Computed values

Q: What does r²SCAN give for tetragonal MoMn₃Pd₁₂ (No. 123) (at 6 GPa)?
A: The density of states within about 0.4 eV of the Fermi energy is 0.673 states/eV per atom, the spin polarisation in the vicinity of the Fermi level is 1.35 % and the largest local magnetic moment (spin contribution) is 4.108 μ_B.

Task: estimate the r2SCAN+rVV10 result for Mo4TiSe8Te2 (P3m1).
Answer: density of states within about 0.4 eV of the Fermi energy 0.466 states/eV per atom

Q: What does r²SCAN give for monoclinic HfTi₂PdNi₃P₄ (No. 6)?
A: The density of states within about 0.4 eV of the Fermi energy is 0.338 states/eV per atom, the G_VRH is 84.70 GPa, the VRH-averaged elastic modulus E is 217.7 GPa, the Poisson's ratio νH in the Hill approximation is 0.285, the vL (polycrystal) is 6.232 km/s and the transverse sound velocity vt of the polycrystalline aggregate is 3.416 km/s.

Q: What does GGA-PBEsol give for orthorhombic NbMoTi₂O₈ (No. 21) (remark: doubtful: the average over energy may be far from the value at the Fermi level itself, and can even change the other way)?
A: The density of states within about 0.4 eV of the Fermi energy is 0.444 states/eV per atom.

Q: What does WC give for rhombohedral Cr₂GaN (No. 160) (ferromagnetically ordered)?
A: The density of states within about 0.4 eV of the Fermi energy is 1.069 states/eV per atom and the largest local magnetic moment (spin contribution) is 0.000 μ_B.
When Cr2GaN (P63/mmc) is measured, the ordered moment is 1.56 μB (for Cr, 6 K, neutron powder diffraction).

Q: What does GGA-PBEsol give for triclinic Pt₂S₃Te (No. 2) (at 2 GPa)?
A: The density of states within about 0.4 eV of the Fermi energy is 0.268 states/eV per atom.

Task: estimate the GGA-PBEsol result for Ca2LuAu7P3 (I-4m2).
Answer: density of states within about 0.4 eV of the Fermi energy 0.368 states/eV per atom

Task: estimate the GGA-PBEsol result for tetragonal Ti₄CoIr₈Al₃ (No. 123) (at 8 GPa).
Answer: density of states within about 0.4 eV of the Fermi energy 0.718 states/eV per atom, spin polarisation in the vicinity of the Fermi level -16.59 % and largest local magnetic moment (spin contribution) 1.896 μ_B